Calculated properties

Al4 At4 Se1 Te3 (space group P1) was studied in r2SCAN+D3(BJ), where its atomic volume equals 37.0 Å³/atom.
Al1 I3 Na2 (space group Immm) was studied in DFT-LDA, where its formation energy per atom equals -1.13 eV/atom.
Within AM05+U, Ca4 Cd1 Cu1 O6 (space group C2/m) is found to have a me* of 1.88 m_0.
Within DFT-LDA, Rb1 S1 Tl1 (space group R3m) is found to have a computed min. direct gap of 1.573 eV.
Within GGA-PBEsol, Nb2WSi6 (space group C222) is found to have an atomic volume of 14.0 Å³/atom.
Within r²SCAN, Li2MgBr2Cl2 (space group Cmmm) is found to have an average bond length from Cl to its 4 closest atoms of 2.609 Å.
Ag2 B1 (space group Immm) was studied in RPA@r2SCAN, where its formation energy per atom equals 0.88 eV/atom.
Within BEEF-vdW, SrCo2In2 (space group I4/mmm) is found to have a formation energy per atom of 0.07 eV/atom.
Co1 Pt3 (space group Pm3̄m) (biaxially strained by +1.5% in the (001) plane) was studied in HSE, where its magnetic moment equals 0.83 Bohr magnetons per atom. As measured, unstrained Co0.25Pt0.75 (Pm-3m) has a saturation moment per atom of 0.7 μB.
Within GGA-PBEsol, Al3 Cu1 Ni1 Ru1 (space group Amm2) (remark: without LO-TO splitting) is found to have a maximum zone-center phonon frequency (no LO-TO splitting) of 389 1/cm.
MgZnS2 (space group Cm) was studied in optB88-vdW, where its formation energy per atom equals -1.42 eV/atom.
Within GGA-PBEsol, Al3 Cu1 Ni2 (space group P3̄m1) is found to have an atomic volume of 12.0 Å³/atom.
Rb2NbSeBrCl4 (space group I4mm) was studied in r2SCAN+D3(BJ)-ATM, where its direction-averaged optical dielectric constant equals 3.543 and its static refractive index n(0) averaged over directions equals 1.882.
Within LC-ωPBE, Mg1 S4 Zn3 (space group C2/m) is found to have a computed band gap Eg of 6.00 eV. In experiments on Zn0.75Mg0.25S (alloy, P63mc), the band gap is 3.95 eV (film, 300 K, optical transmission).
Au1 Ni1 (space group P4/nmm) was studied in PET-OMat-S (machine-learned potential) (remark: without LO-TO splitting), where its maximum zone-center phonon frequency (no LO-TO splitting) equals 232 1/cm.
Within PBEsol+D3(BJ), Sr6As3I2Cl (space group C2/m) (remark: doubtful: it includes the strain energy of another functional's geometry) is found to have a ΔH_mix relative to Sr₂AsCl (R3̄m) and Sr₂AsI (R3̄m) of 15.55 meV per atom.
Within GGA-PBEsol, Ba1 O3 Sr2 (space group P3̄m1) is found to have a static refractive index n(0) averaged over directions of 2.013 and a linear birefringence (e-ray index minus o-ray index) of -0.002.
Al1 Cu1 In4 Se8 (space group P4̄2m) was studied in GGA-PBEsol, where its C33 equals 47.32 GPa, its C44 equals 24.97 GPa, its Poisson's ratio νH in the Hill approximation equals 0.272, its polycrystalline longitudinal sound velocity equals 3.290 km/s, its polycrystalline transverse sound velocity equals 1.841 km/s and its Debye temperature (elastic) equals 204.5 K.
Within r²SCAN, KScSe2 (space group P-3m1) is found to have a lowest zone-center optical phonon frequency (negative if imaginary) of 93.80 1/cm, a direction-averaged optical dielectric constant of 5.716, a static refractive index n(0) averaged over directions of 2.391 and a linear birefringence (e-ray index minus o-ray index) of -0.433.
Within HSE, Al2 Cd1 Se1 Te3 (space group P1) (+3% strain along the [010] axis, no transverse cell relaxation) is found to have a computed band gap Eg of 2.36 eV.
Within BLYP, Cu2MgSiSeTe3 (space group Cm) (remark: doubtful: it includes the strain energy of another functional's geometry) is found to have a formation energy per atom of -0.37 eV/atom.
Si2SnGe (space group Cc) (+2% uniaxial strain along [001]) was studied in GFN1-xTB (tight binding) (remark: without LO-TO splitting), where its maximum zone-center phonon frequency (no LO-TO splitting) equals 464 1/cm.
Within GGA-PBEsol, O9 Si4 Sn1 (space group C2) is found to have a total (electronic + ionic) dielectric constant of 15.3.
Within GGA-PBEsol, B4 Hf1 Sc1 (space group Immm) is found to have a polycrystalline longitudinal sound velocity of 8.494 km/s, a polycrystalline transverse sound velocity of 5.581 km/s and a Debye temperature (elastic) of 851.7 K.
Within r2SCAN+rVV10, CuSiSO2 (space group Pmc21) (at 4 GPa) is found to have a DOS within ~0.2 eV of EF of 0.289 states/eV per atom and an electron spin polarization in an energy window around EF of -71.23 %.
Ag1 Te2 Y1 (space group P2/m) was studied in r²SCAN, where its formation energy per atom equals -1.09 eV/atom.
Within HSE03, Ag2 C3 Cu1 N3 S3 (space group Cm) is found to have a directionally averaged hole effective mass (harmonic mean) of 0.762 m_0, a Voigt–Reuss–Hill shear modulus of 8.45 GPa, a modulus of elasticity (Hill average) of 23.09 GPa, a highest Γ-point phonon frequency of the simulation cell of 2262 1/cm, a ΔH_mix relative to CuCNS (R3m) and AgCNS (R3m) of 3.065 meV per atom and a Poisson's ratio νH in the Hill approximation of 0.367.
Ba1 Eu4 Li1 (space group P4/mmm) was studied in SevenNet-l3i5 (machine-learned potential), where its K0 equals 9 GPa.
Cu1 H6 Ir1 K2 (space group P3̄m1) (biaxially strained by -0.5% in the (0001) plane) was studied in evGW0@PBEsol, where its computed min. direct gap equals 3.748 eV.
Within GGA-PBEsol, Ba5 S1 Se4 (space group Immm) (uniaxially strained by +2.4% along [010]) is found to have a total (electronic + ionic) dielectric constant of 15.6.
Cs2SrSn2Se4 (space group C2/m) was studied in PET-MAD-S 1.6 (machine-learned potential), where its formation energy per atom equals -1.26 eV/atom.
Ba1 Ge2 O6 Pb1 (space group Fm3̄m) was studied in HSE, where its me* equals 0.16 m_0.